Simulation summary

## SrAg$_{2}$Pb$_{2}$ in P4/nmm
HSE06 hybrid DFT results
computed band gap: 0.00 eV

## SrBi2S4 in R3m, R3m order with 10% unlike pairs
optB86b-vdW results
computed band gap: 0.00 eV

## distrontium iridium tetroxide (Sr$_{2}$IrO$_{4}$) in P4/mmm, (100) plane strained biaxially by -2%
HSE06 hybrid DFT results
computed band gap: 1.87 eV
measured: unstrained Sr2IrO4 (layered perovskite, K2NiF4 type, I41/acd): band gap 0.7 eV (77 K, scanning tunnelling spectroscopy)

## Ba2Mn2Rh2As3P in C2, at 4.5 GPa
r2SCAN meta-GGA results
computed band gap: 0.00 eV

## C5H10F6N2O4Se2 in P21/c, on the lattice of C5H10F6N2O4S2
r²SCAN+D3(BJ) results
computed band gap: 4.98 eV

## CaMg$_{5}$Se$_{6}$ in C2/m, (100) plane strained biaxially by +1.6%
HSEsol results
computed band gap: 2.80 eV

## YScSe in P4/nmm, (001) plane strained biaxially by +1.6%
OFR2 results
computed band gap: 0.00 eV

## Cl in Cmce
evGW0@r²SCAN results
computed band gap: 5.86 eV

## alpha-MoO3 in Pnma, +1.6% biaxial strain in the (100) plane, other dimensions held
DSH results
computed band gap: 4.18 eV
measured: unstrained MoO3 (Pnma): band gap 2.9 eV

## WCo$_{4}$NiSi$_{9}$ in R3m
WC results
computed band gap: 0.00 eV

## CdClI in P2$_{1}$/m, under uniaxial strain of +3.6% in the [001] direction
HSE06+D3 results
computed band gap: 3.26 eV

## Cr$_{2}$Se$_{2}$ClI in Pmm2, +3% equibiaxial strain in (001), other strain components zero
HSE12s results
computed band gap: 1.06 eV

## Rh2 Si2 U1 in I4/mmm, tetragonal
HSEsol results
computed band gap: 0.00 eV

## C$_{6}$H$_{6}$BFO$_{2}$ in P2$_{1}$/c, (010) plane strained biaxially by +2%
MS1 results
computed band gap: 4.16 eV

## TaPt$_{6}$Ga in P4/mmm
HSE06 hybrid DFT results
computed band gap: 0.00 eV

## BeNaAgSiSe$_{4}$ in I$\bar{4}$, I$\bar{4}$ configuration, 100% heteroatomic pairs
HSE06 hybrid DFT results
computed band gap: 2.69 eV

## Nb$_{2}$MoSe$_{4}$Te$_{2}$ in P$\bar{6}$m2
vdW-DF-cx results
computed band gap: 0.00 eV

## CrB-type scandium monosilicide, at 2 GPa
DFT-LDA results
computed band gap: 0.00 eV
measured: ScSi (Cmcm) at ambient pressure: band gap 0 eV (metallic, no gap)

## HgInPSe in R3m
HSE06 hybrid DFT results
computed band gap: 0.62 eV

## PtIr2NiGe4 in Pm
r2SCAN meta-GGA results
computed band gap: 0.00 eV

## α-CO in P213
DD-r²SCANH results
computed band gap: 12.58 eV

## BiSbOSe$_{2}$ in Cmc2$_{1}$, using the BiSbOS$_{2}$ cell parameters
HSE06 hybrid DFT results
computed band gap: 1.02 eV

## ZnIn$_{2}$GeO$_{6}$ in P4/mmm
WC results
computed band gap: 0.00 eV

## La$_{2}$AlSi in Amm2, (010) plane strained biaxially by -4.5%
DFT (PBEsol) results
computed band gap: 0.00 eV